We ran MACE-MPA-0 (machine-learned potential) on BaCaZn₄O₆ (C2/m) and found that its E_form is -1.91 eV/atom.
We ran TM on CrIr₃ (Pmmn) (remark: doubtful: it includes the strain energy of another functional's geometry) and found that its E_form is -0.17 eV/atom.
When Ba₂IrRh₃Ga₁₀ (Cm) is calculated with r2SCAN+SOC (remark: doubtful: it includes the strain energy of another functional's geometry), the E_form is -0.59 eV/atom.
When SnGeC₃Si₇ (Cm) is calculated with DFT-PBEsol, the E_form is 0.27 eV/atom.
When Ni6Zn2Ge (P-62m) is calculated with PET-OMat-S (machine-learned potential), the E_form is -0.15 eV/atom.
As measured, MgTi2O5 (Cmcm) has a formation enthalpy of -2509 kJ/mol (298 K, NIST-JANAF thermochemical tables). When karrooite (MgTi₂O₅) (Cmcm) is calculated with WC (remark: doubtful: it includes the strain energy of another functional's geometry), the E_form is -3.17 eV/atom.
When SrCuGaSi₂ (I4̄m2) is calculated with DFT-HSE06 (remark: doubtful: it includes the strain energy of another functional's geometry), the E_form is -0.32 eV/atom.
We ran DFT-PBEsol on Cu₄Ge₂S₂TeSe₃ (P1) and found that its E_form is -0.23 eV/atom.
We ran DFT-r2SCAN on TiPtAu (I4mm) and found that its E_form is -0.78 eV/atom.
We ran DFT-HSE06 on TaNbPt₄Al₁₀ (Cmmm) and found that its E_form is -0.72 eV/atom.
When TaAu₄ (I4/mmm) is calculated with PET-MAD-S 1.6 (machine-learned potential), the E_form is -0.07 eV/atom.
When BaMg₂Ga₆ (Immm) is calculated with DFT-r2SCAN, the E_form is -0.31 eV/atom.
When RbLuO₂ (P6₃/mmc) is calculated with DFT-HSE06, the E_form is -2.76 eV/atom.
When SmRu₂Ge₂ (I4/mmm) is calculated with DFT-r2SCAN, the E_form is -0.65 eV/atom.
When NaLiCaMgBr₆ (R3) is calculated with OFR2 (remark: doubtful: it includes the strain energy of another functional's geometry), the E_form is -1.88 eV/atom.
We ran PET-OMat-S (machine-learned potential) on SnZn₃S₄ (P4̄3m) and found that its E_form is -0.56 eV/atom.